Calculated properties

* Ba2Ag2CoO2Se2 (I4/mmm): HSE06 (remark: doubtful) calculated band gap 1.02 eV; vs measured: band gap = 1.49 eV (optical)
* Sb6S4Te5 (C2/m), sheet, 2 layers: LDA ionization energy 5.28 eV
* BaPt<sub>4</sub>Si<sub>4</sub>(001) (I4/m, no. 87), 6.9 Å film: HSE06 work function 4.10 eV
* LaGaAl<sub>3</sub>(100) (I4mm, no. 107), 8.5 Å film: PBEsol surface energy 1.07 J/m2
* BaSrMg<sub>10</sub>Ni<sub>4</sub> (C2/m, no. 12): SCAN+rVV10 density of states within about 0.4 eV of the Fermi level 0.559 states/eV per atom
* Au<sub>8</sub>Ag<sub>3</sub>Al<sub>2</sub>(010) (Cmmm, no. 65), 14.9 Å film: HSE12 (remark: doubtful) work function 4.28 eV
* BeHg<sub>4</sub>Te<sub>5</sub> (Cm, no. 8): r2SCAN energy of formation -0.22 eV/atom
* Sr<sub>2</sub>Cu(101) (I4/mcm, no. 140), 12.9 Å film: HSEsol work function 2.55 eV
* Rh<sub>2</sub>Ni<sub>3</sub>, thin film exposing the (001) face, about 13 Å thick ({110} on the underlying cubic axes), with Co for the outermost Ni: vdW-DF-cx work function 4.14 eV
* tetragonal spinel ZnV<sub>2</sub>O<sub>4</sub>, Ga atom occupying a vanadium lattice site (Ga<sub>V</sub>), 1 in 8: LDA (remark: doubtful: it includes the strain energy of another functional's geometry) substitution energy 1.22 eV
* SrZn<sub>3</sub>Ga (I4mm, no. 107), neutral missing Sr atom (v<sub>Sr</sub>), 25-atom cell: HSE06 density of states within about 0.4 eV of the Fermi level 0.372 states/eV per atom
* V<sub>7</sub>Ru(100) (I4/mmm, no. 139), 8.4 Å film: HSE06 (remark: doubtful: it includes the strain energy of another functional's geometry) surface energy 2.88 J/m2
* Ca2InGaPN (Imm2): r2SCAN density 4.053 g/cm³, mean distance to the nearest neighbour 2.292 Å, lattice constant a 5.506 Å, lattice constant b 5.570 Å, lattice constant c 16.55 Å, mean distance from N to its nearest neighbour 1.951 Å
* TaNbSi2P2 (P4mm), As substituting for P (next to 4 Nb, 4 P and 1 Ta), 1 in 16: TM (remark: doubtful: it includes the strain energy of another functional's geometry) substitution energy 0.28 eV
* LaRhPdGa<sub>2</sub>(100) (P4/nmm, no. 129), 6.5 Å film: PET-OMat-S (machine-learned potential) surface energy 1.08 J/m2
* Al6P3AsSb2 (P3m1), neutral P-on-Al antisite (site 1 of 6), 48-atom cell, from the pure elements: PBEsol defect formation energy 1.23 eV
* GeSi2 (Amm2), neutral Si vacancy (site 4 of 4), 36-atom cell: HSE06 calculated gap between filled and empty levels 0.137 eV
* Ba<sub>5</sub>CrN<sub>5</sub> (C2/m, no. 12), La atom occupying a Ba lattice site (La<sub>Ba</sub>) (site 2 of 4), 1 in 20: r2SCAN+rVV10 calculated widest gap near the Fermi level 0.368 eV, calculated gap between filled and empty levels 0.000 eV
* MnFe<sub>3</sub>Ni<sub>2</sub> (C2/m, no. 12): PBEsol (remark: doubtful) net moment 0.88 μB/atom
* HfCr6P4 (P-6m2), As substituting for P (6-fold site), 1 in 12: r2SCAN lattice constant a 6.997 Å, lattice constant c 3.416 Å, mean distance from the doped site to its 6 nearest neighbours 2.458 Å, change in volume per atom 7.107 %
* Li<sub>2</sub>Ta<sub>3</sub>N<sub>5</sub> (C2/m, no. 12), Nb atom occupying a Ta lattice site (Nb<sub>Ta</sub>) (site 2 of 3), 16.7% Nb: PBEsol density of states within about 0.4 eV of the Fermi level 0.166 states/eV per atom
* FeCoPI (Pmm2, no. 25), two-dimensional crystal, 3 layers: r2SCAN+rVV10 mean distance to the nearest neighbour 2.228 Å, height between the outermost atoms 13.48 Å, mean spacing of the layers 5.393 Å
* SnGe<sub>4</sub>S<sub>2</sub>Se<sub>3</sub> (R3m, no. 160): MACE-MPA-0 (machine-learned potential) energy of formation -0.25 eV/atom
* CuSnSbSe<sub>3</sub>(010) (P2<sub>1</sub>/m, no. 11), 10.0 Å film: PBEsol ionization energy 4.82 eV
* CaPd<sub>2</sub>Ag<sub>4</sub> (I4/mmm, no. 139), neutral missing Ag atom (v<sub>Ag</sub>), 28-atom cell: r2SCAN density of states within about 0.4 eV of the Fermi level 0.317 states/eV per atom
* ZnCdS2 (Pm): PBEsol mean electron mass 0.14 m_e
* Mn<sub>4</sub>GaAl<sub>5</sub> (C2/m, no. 12): PBEsol energy of formation -0.18 eV/atom
* Mn<sub>2</sub>Zn<sub>5</sub>(110) (C2/c, no. 15), 8.6 Å film: HISS (remark: not the ground state) calculated band gap 0.00 eV
* YNbSi(001) (I4/mmm, no. 139), 15.5 Å film: HSE06 work function 2.59 eV
* Li<sub>3</sub>NbO<sub>4</sub> (Pmn2<sub>1</sub>, no. 31), neutral Li antisite on the Nb site (Li<sub>Nb</sub>), 32-atom cell: PBEsol net spin moment of the cell 4 μB, largest spin moment on one atom 1.154 μB
* HfCrCo (Amm2), Fe substituting for Co (next to 2 Co, 4 Cr and 6 Hf), 1 in 12: r2SCAN density of states within about 0.4 eV of the Fermi level 1.005 states/eV per atom
* Rb<sub>2</sub>LiRhH<sub>6</sub> (P-3m1, no. 164), neutral missing Li atom (v<sub>Li</sub>), 60-atom cell: HSE06 calculated widest gap near the Fermi level 2.820 eV, calculated gap between filled and empty levels 0.784 eV, net spin moment of the cell 1 μB, largest spin moment on one atom 0.273 μB